Calculations on GaAl3N3P (Cm) with PBEsol (remark: without LO-TO splitting) yield a highest zone-center phonon frequency of 638 cm-1.
Calculations on GaPOSe3 (P1) with r2SCAN+D3(BJ) (remark: doubtful: it includes the strain energy of another functional's geometry) yield a formation energy of -0.8 eV/atom.
With PBEsol+DMFT, we obtain for MnPdNi2 (C2/m) a largest lasting moment of a d shell in the paramagnet of 3.741 μB and a largest instantaneous moment of a d shell of 3.862 μB.
Calculations on t-hafnium(IV) oxide (+4.5% uniaxial strain along [001]) with HSE06 yield a volume of 11 Å³/atom. In experiments on unstrained HfO2 (P21/c), the volume is 11.53 Å³/atom (diffraction).
Calculations on ordered FrCdBr0.5Cl2.5 (Amm2) with DD-RSH-CAM yield a theoretical band gap of 6.4 eV.
With r²SCAN, we obtain for cobalt distannide (I4/mcm) (+1.2% uniaxial strain along [100]) (remark: without LO-TO splitting) a highest zone-center phonon frequency of 224 cm-1.
Calculations on Al5N3P2 (R3m) with HSE06 yield a volume of 14 Å³/atom.
Calculations on TaPd (P4/nmm) (-1.6% uniaxial strain along [100]) with MS-B86bl yield a volume of 16 Å³/atom.